At the DFT-r2SCAN level, the (0001) face of zeta-Ta4C3 shows a surface energy σ of 2.76 J/m^2. According to the study of adsorption in HSE06+D4 (starting from r²SCAN+rVV10's structures), the (100) surface of PdAlGe2Ir2Te3 (space group P21/c) has a ΔE_ads(CO) at the HSE06-D4 level of -0.77 eV. At the DFT-PBEsol level, Na2KSbO4 (space group P2/c, no. 13) shows a bulk modulus B0 of 70 GPa. According to NEVPT2, MgTiTeO6 (space group P-31c) has a d–d excitation energy to the ³T_2(F) state of nickel(II) of 0.72 eV, a Ni²⁺ ³A_2 → ³T_1(F) transition energy of 1.24 eV and a Ni²⁺ ³A_2 → ³T_1(P) transition energy of 2.96 eV. According to r²SCAN+U, WSc2O6 (space group Pbcn, no. 60) has a calculated minimum vertical gap between the valence and conduction bands of 3.44 eV. At the DFT-r2SCAN level, MgBa3As2F2 (space group P-1, no. 2) shows a calculated energy gap of 1.66 eV. According to DFT-r2SCAN, a neutral Ni vacancy in Ta2Ni3Pd3 (space group P4mm) (Ni-rich) has an E_f of 1.72 eV. According to DFT-r2SCAN, a neutral Cu vacancy in Ni2CuAl3 (space group Cmmm) has a change in total supercell magnetisation on introducing a vacancy of 0.00 μ_B. Experiment gives TiZrO4 (alloy, Pbcn) a band gap of 3.65 eV (diffuse reflectance at room temperature). According to DFT-HSE06, TiZrO4 (space group P2/c, no. 13) has a calculated minimum vertical gap between the valence and conduction bands of 4.43 eV. At the rev-vdW-DF2 level, AlAsS3 (space group Cmc21) shows a ΔEf of -0.61 eV atom⁻¹. According to DFT-r2SCAN, Sc12K2Ge3PS11 (space group P1, no. 1) has an elastic shear modulus of 39 GPa and a Young's modulus of elasticity of 95 GPa. According to r²SCAN+U, TiV2O4(OH)2 (space group P21/c) has a V/N of 9.9 Å^3/atom. According to DFT-r2SCAN, KTi10O2N9 (space group R-3m) has a ΔEf of -2.08 eV atom⁻¹. Measurements on Al3BC3 (phase not stated) find a density of 2.58 g/cm³ (ceramic). According to DFT-r2SCAN, Al3BC3 (space group P-3c1, no. 165) has a density ρ of 2.67 g/cm³, an energy relative to the most stable decomposition products of -34 meV per atom and a cohesive energy Ec of 5.91 eV atom⁻¹. According to SCAN, NaCuZnTe2 (space group P3m1) has a ΔEf of -0.49 eV atom⁻¹. According to r²SCAN+rVV10, Mg2Sr2NaO2F5 (space group I4/mmm, no. 139) has a bulk modulus B0 of 92 GPa. At the r²SCAN+rVV10 level, KIrSb (space group P4/nmm) shows an elastic shear modulus of 18 GPa and a Young's modulus of elasticity of 43 GPa. At the DFT-r2SCAN level, W2Y4CaO12 (space group C2/m, no. 12) shows an elastic shear modulus of 66 GPa and a Young's modulus of elasticity of 171 GPa. At the DFT-r2SCAN level, BaSrC3 (space group C2/m) shows a density ρ of 4.58 g/cm³, an energy relative to the most stable decomposition products of 10 meV per atom and a cohesive energy Ec of 5.48 eV atom⁻¹. At the PET-OMat corrected by r²SCAN, by classical dynamics level, Mn2Cu3Sr3O4S3 (space group P2, no. 3) (element: Cu, temperature: 600, vacancies: 0) (remark: from a line fitted to a curved Arrhenius plot) shows an activation energy of copper self-diffusion in the defect-free crystal from molecular dynamics with a DFT-corrected interatomic potential of 0.19 eV. According to DFT-HSE06, AlInBa2O5 (space group Imma, no. 74) has a calculated energy gap of 3.28 eV. According to r²SCAN+rVV10, the (116) face of ZnCd2Li6Si3Se12 (space group I-4, no. 82) (remark: about 0.4 eV less on a face of like energy) has an E_vac − E_CBM (semilocal DFT) of 3.70 eV and a depth of the valence band maximum below the vacuum level in semilocal DFT of 6.74 eV. At the DFT-r2SCAN level, Au (space group Fm-3m) (no spin) shows a ΔEf of 0.00 eV atom⁻¹. At the DFT-HSE06 level, Cu2BiSbS4 (space group P3m1, no. 156) shows a calculated energy gap of 0.89 eV. Experiment gives TiCdO3 (R-3) a density of 5.8 g/cm³ (ilmenite). At the r²SCAN+U+rVV10 level, ilmenite-type TiCdO3 shows a density ρ of 5.89 g/cm³ and an energy relative to the most stable decomposition products of -30 meV per atom. According to DFT-r2SCAN, Ac4Mg7Ge6 (space group C2/m) has a V/N of 25.4 Å^3/atom. According to DFT-r2SCAN, Na2GeSeS2 (space group Cmc21, no. 36) has an elastic shear modulus of 9 GPa and a Young's modulus of elasticity of 24 GPa. At the r²SCANh level, Th2CsI5 (space group P-1, no. 2) shows a calculated energy gap of 0.78 eV. According to r²SCAN+rVV10, the (001) face of Hg2Ag2Zr15Sb (space group P42/m, no. 84) has a surface energy σ of 1.99 J/m^2. At the DFT-r2SCAN level, the (211) face of MoAgO3 (space group Pm-3m, no. 221) shows a work function Φ of 4.47 eV. According to an estimate of Ce³⁺'s light (PBEsol ΔSCF and a learned potential's force constants, scaled to measurement), BaSr(CN2)2 (space group P4/nbm) (site: Ba) has an estimated photon energy of 5d → 4f emission from trivalent cerium of 2.44 eV. According to DFT-r2SCAN, BeGe2B2O8 (space group I41/acd, no. 142) has a magnetization M of 0.00 μB/atom.